Calculated properties

Compound	Symmetry	Case	Method	Remark	Result	measured
B2 CoHf	Pm-3m	-	r2SCAN+SOC	not the ground state	D(E) averaged from about 0.2 eV below to about 0.2 eV above E_F 0.393 states/eV per atom; maximum site-projected spin moment 1.428 μ_B; maximum magnitude of the site-projected orbital moment 0.063 μ_B	-
intermetallic MgAuCuSn	F-43m	-	PET-OMat-S (machine-learned potential)	doubtful: the cell is unstable against strain in DFT	elastic stiffness constant C11 63.70 GPa; elastic stiffness constant C12 79.53 GPa; elastic stiffness constant C44 8.46 GPa	-
ordered Cd0.125Mg0.875O	P3m1	-	HSE	-	calculated lowest direct bandgap 4.250 eV	-
AlGaSSe2	Cc	-	r2SCAN+rVV10	doubtful: it includes the strain energy of another functional's geometry	E_f -0.9 eV per atom	-
Sn2ZrS2Se4	P3m1	-	r2SCAN+D3(BJ)	-	V/N 25 Å³ per atom	-
intermetallic BaAgCuZn	R3m	-	PBEsol+SOC	doubtful: it includes the strain energy of another functional's geometry	E_f -0.1 eV per atom	-
magnesium silver indium selenide (Mg2AgInSe4)	I-42m	+1.5% equibiaxial strain in (100)	DD-r2SCANH	-	calculated VBM–CBM gap 2.6 eV	-
hafnium gallium antimonide (Hf2GaSb3)	P-4m2	-	OFR2	-	E_f -0.5 eV per atom	-
silver thallium aluminum fluoride (AgTl2AlF6)	Fm-3m	-	r²SCAN	-	V/N 15 Å³ per atom	-
scandium titanium nitride (Sc2TiN3)	I4/mmm	-	rVV10	-	D(E) averaged from about 0.2 eV below to about 0.2 eV above E_F 0.230 states/eV per atom	-
HgGeO3	R-3c	-	MACE-MPA-0 (machine-learned potential)	-	V/N 11 Å³ per atom	-
ordered CsNa0.5Li0.5ZnO2	Cm	-	r²SCAN	-	low-frequency dielectric constant 12	-
Te4As3PI4	P3m1	+0.8% uniaxial strain along [1-100]	rVV10	-	lowest zone-center optical phonon frequency (negative if imaginary) 58.83 cm⁻¹	-
zinc tin oxide (Zn6SnO8)	Fm-3m	-	PBEsol+U	-	average electron effective mass 0.20 m₀	-
strontium bismuth selenide (SrBi2Se6)	P-31m	-	SCAN	-	D(E) averaged from about 0.2 eV below to about 0.2 eV above E_F 0.425 states/eV per atom	-
intermetallic Nb3Pd	Cmmm	-	r²SCAN	-	bulk resistivity at room temperature 19 micro-ohm cm	-
L12 SnPt3	Pm-3m	-	LDA	-	E_f -0.4 eV per atom	formation enthalpy = -200 kJ/mol (give or take 0.022, at 298 K, by direct calorimetry)
Be4Te3O	P-43m	-	r2SCAN+D4	-	E_f -0.7 eV per atom	-
gold ruthenium bromide (Au2RuBr6)	R-3	keeping the Ag2RuBr6 lattice	rVV10	doubtful; without LO-TO splitting	maximum zone-center phonon frequency (no LO-TO splitting) 215 cm⁻¹	-
Al2SSe2	I4_1md	-	rev-vdW-DF2	doubtful: two programs disagree under rev-vdW-DF2	polycrystalline longitudinal elastic wave velocity v_l 3.793 km s⁻¹; v_t (polycrystal) 1.924 km s⁻¹; Debye temperature Θ_D from the average sound velocity 214.0 K	-
copper niobium arsenide (Cu2NbAs2)	P-3m1	-	MACE-MPA-0 (machine-learned potential)	-	elastic stiffness constant C11 135.4 GPa; elastic stiffness constant C12 80.58 GPa; elastic stiffness constant C13 91.48 GPa; elastic stiffness constant C33 159.0 GPa; elastic stiffness constant C44 -4.10 GPa	-
SrGeSeO6	P312	on the lattice of SrGeTeO6	r²SCAN	without LO-TO splitting	maximum zone-center phonon frequency (no LO-TO splitting) 704 cm⁻¹	-
AlB4P5	R3m	-	r2SCAN+SOC	-	E_f -0.3 eV per atom	-
ZnSr2O2Br2	C2/m	+1% equibiaxial strain in (100)	GGA-PBEsol	-	low-frequency dielectric constant 12	-
Nb4B2SnTe	P-6m2	uniaxial strain ∥ [11-20]: +1.2%	MACE-MPA-0 (machine-learned potential)	-	lowest zone-center optical phonon frequency (negative if imaginary) 75.36 cm⁻¹	-
Fe2InB2	Cmmm	-	HSE	-	E_f 0.1 eV per atom	-
Nb3S5Te	Cm	-	HSE06+D3(BJ)	-	V/N 19 Å³ per atom	-
Ta2Mo2CN	Pm	-	GGA-PBEsol	-	lowest zone-center optical phonon frequency (negative if imaginary) 134.6 cm⁻¹; λ_ep 0.443; electronic mean free path ℓ at room temperature 6.558 nm	-
intermetallic MgYAu2Cd2	P-3m1	-	HSE12s	-	lowest zone-center optical phonon frequency (negative if imaginary) 48.45 cm⁻¹	-
intermetallic RuAg	Pm-3m	-	PBEsol+DMFT	-	calculated VBM–CBM gap 0.0 eV	-
strontium magnesium titanium oxide (SrMgTi2O6)	Fm-3m	-	rigid-ion Morse (force field)	-	V/N 12 Å³ per atom	-
Cd3MgS2Te2	R3m	-	GGA-PBEsol	-	E_f -0.6 eV per atom	-